Computed values

Calculations on HgSO4 in Pmn2_1 with SevenNet-0 (machine-learned potential) yield a cell volume per atom of 13.7 Å³/atom. When it is measured, the volume is 12.65 Å³/atom (diffraction).
Calculations on AlB4N3As2 in Cm with r2SCAN+D3(BJ) yield a cell volume per atom of 13.3 Å³/atom.
Calculations on Cd3Se2Te in Imm2 with PBE yield a cell volume per atom of 31.6 Å³/atom.
With SevenNet-0 (machine-learned potential), we obtain for Hf5ZrN6 in P-6m2 (at 4 GPa) a cell volume per atom of 11.6 Å³/atom.
Calculations on fluorite-type CuAl2 in Fm-3m with PBE yield a cell volume per atom of 16.2 Å³/atom. Experimentally, CuAl2 (I4/mcm) has a volume of 14.96 Å³/atom (diffraction).
Calculations on NaLaZr2O6 in Amm2 with MACE-MPA-0 (machine-learned potential) yield a cell volume per atom of 14.6 Å³/atom.
Calculations on CrMoCN in P3m1 (-1% isotropic strain within the (0001) plane) with PBEsol yield a cell volume per atom of 10.8 Å³/atom.
Calculations on Mn2Fe3Pt3 in Pmm2 with LDA (remark: doubtful) yield a cell volume per atom of 12.1 Å³/atom.
Calculations on Co2Ag2AlAs in P3m1 with PET-OMat-S (machine-learned potential) yield a cell volume per atom of 15.3 Å³/atom.
Calculations on Ge5C7 in P3m1 with GFN1-xTB (tight binding) yield a cell volume per atom of 11.6 Å³/atom.
With PET-OMAD-S+D3(BJ) (machine-learned potential), we obtain for GaS in R3m (uniaxial strain ε = +3.6% along [0001]) a cell volume per atom of 20.8 Å³/atom. Experiment gives unstrained GaS (P63/mmc) a volume of 21.57 Å³/atom (diffraction).
With LDA, we obtain for Cd2HgS3 in I-4m2 (-2% isotropic strain within the (001) plane) a cell volume per atom of 23.8 Å³/atom.
Calculations on ordered Ge0.25Si0.75 in R3m (+1.5% isotropic strain within the (0001) plane) with GFN1-xTB (tight binding) yield a cell volume per atom of 23.0 Å³/atom.
With PET-OMAD-S (machine-learned potential), we obtain for NbTaP2 in P-6m2 (-3% uniaxial strain along [1-100]) a cell volume per atom of 15.3 Å³/atom.
With PET-OMat-S+D3(BJ) (machine-learned potential), we obtain for Mo4SSe7 in P3m1 (+1% biaxial strain in the (0001) plane) a cell volume per atom of 19.7 Å³/atom.
Calculations on CsAgF3 perovskite in I4/mcm (uniaxial strain ε = +2.25% along [110]) with PBE yield a cell volume per atom of 19.0 Å³/atom. In the lab, unstrained CsAgF3 (I4/mcm) shows a volume of 17.94 Å³/atom (diffraction).
Calculations on PbTiO2S in P4mm (at 5 GPa) with PW91 yield a cell volume per atom of 16.2 Å³/atom.
With PBE, we obtain for orthorhombic NiGe (-0.8% isotropic strain within the (010) plane) a cell volume per atom of 13.6 Å³/atom. Measurements on unstrained NiGe (Pnma) find a volume of 13.40 Å³/atom (diffraction).
With GFN1-xTB (tight binding), we obtain for Sn3Ge3Si4 in Imm2 (+2.4% biaxial strain in the (100) plane) a cell volume per atom of 26.2 Å³/atom.
Calculations on ordered HgTe0.5S0.5 in P-4m2 with PET-OMat-S (machine-learned potential) yield a cell volume per atom of 31.8 Å³/atom.
Calculations on Hf2Ti2MoN5 in R3m with PBE yield a cell volume per atom of 10.6 Å³/atom.
Calculations on ordered Ga0.5Al0.5N in P3m1 (-2.4% isotropic strain within the (0001) plane) with r²SCAN yield a cell volume per atom of 10.7 Å³/atom.
With r2SCAN+D3(BJ), we obtain for aktashite (Cu6Hg3As4S12) a cell volume per atom of 20.0 Å³/atom. In the lab, Cu6Hg3As4S12 (R3) shows a volume of 20.31 Å³/atom (diffraction).
Calculations on TiWMoC2 in R3m with r²SCAN yield a cell volume per atom of 11.7 Å³/atom.
Calculations on rutile VO2 (uniaxial strain ε = -1.2% along [001]) with SevenNet-0 (machine-learned potential) yield a cell volume per atom of 10.4 Å³/atom. Experiment gives unstrained VO2 (P42/mnm) a volume of 9.77 Å³/atom (diffraction).
Calculations on ordered InSb0.25P0.75 in P-43m (+2.4% isotropic strain within the (001) plane) with GFN1-xTB (tight binding) yield a cell volume per atom of 28.6 Å³/atom.
Calculations on B2 IrAl with PBEsol yield a cell volume per atom of 13.3 Å³/atom.
Calculations on SnGe2Te3 in P4/mmm with r²SCAN yield a cell volume per atom of 28.7 Å³/atom.
Calculations on PdIr2Si3 in P4mm with SevenNet-l3i5 (machine-learned potential) (remark: doubtful: it relaxed to a cell whose proportions differ from the given one's by over 8%) yield a cell volume per atom of 14.3 Å³/atom.
With PET-MAD-S 1.6 (machine-learned potential), we obtain for ordered In0.6Al0.2Ga0.2As in Cm (uniaxial strain ε = +0.5% along [010]) a cell volume per atom of 26.1 Å³/atom.
Calculations on ordered Sc0.5In0.5N in Pmmn with RPBE yield a cell volume per atom of 12.6 Å³/atom.
With RPBE, we obtain for IrCo2Cu2Al10 in P4mm (+1% isotropic strain within the (001) plane) a cell volume per atom of 16.7 Å³/atom.